With r2SCAN, we obtain for SrHgPb (#186) a mean atomic volume of 31 Å^3/atom.

Calculations on MgIn2Se4 (magnesium indium selenide) (#227) with r2SCAN yield a mean atomic volume of 26 Å^3/atom.

With r2SCAN+rVV10, we obtain for SnBi2Po2Te2 (#166) a mean atomic volume of 35 Å^3/atom.

With optB86b-vdW, we obtain for Sr2LaN2 (#164) a mean atomic volume of 24 Å^3/atom.

As measured, ThGeS (I4/mmm) has a volume of 22.18 Å³/atom (diffraction). With r2SCAN, we obtain for ThGeS (#139) a mean atomic volume of 23 Å^3/atom.

With HSE06, we obtain for NaHTeO3 (#2) a mean atomic volume of 16 Å^3/atom.

When YTe (Fm-3m) is measured, the volume is 28.57 Å³/atom (diffraction). Calculations on YTe (yttrium monotelluride) (#129) with r2SCAN yield a mean atomic volume of 29 Å^3/atom.

With r2SCAN+rVV10, we obtain for Pt3HgIn2 (#187) a mean atomic volume of 20 Å^3/atom.

With PBEsol, we obtain for LiMg2Pt (#225) a mean atomic volume of 16 Å^3/atom.

When NaLiTe (Pnma) is measured, the volume is 25.07 Å³/atom (diffraction). Calculations on NaLiTe (#216) with r2SCAN+rVV10 yield a mean atomic volume of 28 Å^3/atom.

With r2SCAN, we obtain for Mg3ZnO4 (#221) a mean atomic volume of 9 Å^3/atom.

With r2SCAN+rVV10, we obtain for Al(N3)Cl2 (#2) a mean atomic volume of 16 Å^3/atom.